RbClF (space group I4/mmm) / HSE06 / theoretical electronic band gap: 4.51 eV
Tl2PtF6 (thallium platinum fluoride) (space group Fm-3m), at the lattice parameters of Cs2PtF6 / HSE06 / theoretical Eg (direct): 4.548 eV
PdSn4 intermetallic (space group Ccce), at the lattice parameters of AuSn4 / r2SCAN / mean distance to the closest neighbouring atom: 2.826 Å / mean distance between the palladium site and the 8 closest atoms: 2.837 Å
Rh3Cu6InSn2 intermetallic (space group C2/m) / GAM / average volume per atom: 15.0 Å³ per atom
ZnIn2GeN4 (space group I-42m) / PBE0 / theoretical Eg (direct): 2.153 eV
AlAs (aluminium arsenide) (space group P4_2/mnm) / r2SCAN / average volume per atom: 23.9 Å³ per atom [experiment: AlAs (F-43m): volume = 22.67 Å³/atom (diffraction)]
InBiO4 (indium bismuth oxide) (space group Cmcm) / HSE06 / crystal density: 6.973 g/cc / mean distance to the closest neighbouring atom: 2.002 Å / unit-cell parameter a: 5.888 Å / cell length b: 9.255 Å / lattice parameter c: 6.779 Å / mean distance between the bismuth site and the 4 closest atoms: 1.990 Å
Sn4Pb intermetallic (space group I4/m) / optB88-vdW / formation energy per atom: 0.11 eV per atom
ordered Mg0.5Cd0.5B2C2 (space group P2/m) / PBEsol / formation energy per atom: 0.08 eV per atom
InAl7N5AsP2 (space group Pm), uniaxial strain ε = +1% along [010] / r2SCAN+D3(BJ)+SOC / theoretical Eg (direct): 0.160 eV
Hf2ZrTiS4Se4 (space group P1) / rVV10 / average volume per atom: 23.6 Å³ per atom
SrO3 (strontium oxide) (space group Aea2), 15 GPa / r2SCAN / average ε∞: 3.094 / directionally averaged long-wavelength refractive index: 1.759
Zr6Al3CN2 (space group C2/m) / PET-OMAD-S (machine-learned potential) / average volume per atom: 16.4 Å³ per atom
BaAlF6 (space group Fm-3m) / TPSS / electronic DOS in a window of about ±0.2 eV centered on the Fermi energy: 1.863 states/eV per atom
W6AlGa2C3 (tungsten aluminum gallium carbide) (space group Cm) / PBEsol / average volume per atom: 13.0 Å³ per atom
RuCu2Ag intermetallic (space group F-43m) / HSE06 / electronic DOS in a window of about ±0.2 eV centered on the Fermi energy: 0.355 states/eV per atom / spin polarization near EF: -40.33 % / largest local spin magnetic moment μ_spin: 2.102 μ_B
defect chalcopyrite cadmium aluminum selenide (space group I-4), at the lattice parameters of MgAl2Se4 / HSE06 / lowest zone-center optical phonon frequency (negative if imaginary): 67.06 cm-1
ordered Mg0.75Zn0.25O (space group Pm-3m), uniaxial strain ∥ [111]: -4.5%, transverse dimensions constant / PBEsol / energy relative to the unstrained structure: 21.84 meV per atom / uniaxial stress (tension positive): -15.99 GPa
CrRu2In intermetallic (space group R-3m) / SevenNet-l3i5 (machine-learned potential) (remark: not the ground state) / Hill shear modulus: 39.07 GPa / Hill Young's modulus EH: 110.0 GPa / Γ-point frequency of the computational cell's topmost phonon branch: 222.9 cm-1 / Hill-averaged Poisson ratio: 0.407 / speed of sound (longitudinal, polycrystalline): 4.968 km s⁻¹ / polycrystalline transverse sound velocity: 1.966 km s⁻¹
NaAgTe (sodium silver telluride) (space group F-43m) / PET-MAD-S 1.6 (machine-learned potential) / Hill shear modulus: 11.71 GPa / Hill Young's modulus EH: 31.44 GPa / elastic stiffness coefficient c11: 45.46 GPa / elastic stiffness coefficient c12: 27.35 GPa / elastic stiffness coefficient c44: 13.90 GPa / Hill-averaged Poisson ratio: 0.343
Mg2GeO4 (magnesium orthogermanate) (space group P-3m1) / LDA (remark: doubtful: it includes the strain energy of another functional's geometry) / formation energy per atom: -2.63 eV per atom
ordered BaSe0.5Te0.5 (space group R-3m) / PBEsol / crystal density: 5.214 g/cc / mean distance to the closest neighbouring atom: 3.339 Å / unit-cell parameter a: 4.761 Å / lattice parameter c: 23.42 Å / mean distance between the barium site and the 6 closest atoms: 3.373 Å
Ta2W3Nb2 intermetallic (space group R-3m) / BEEF-vdW / formation energy per atom: -0.05 eV per atom
rock-salt CdS (space group Fm-3m), +0.5% uniaxial strain along [111] / LDA / theoretical electronic band gap: 0.00 eV [experiment: unstrained CdS (hexagonal (greenockite)): band gap = 2.42 eV (direct)]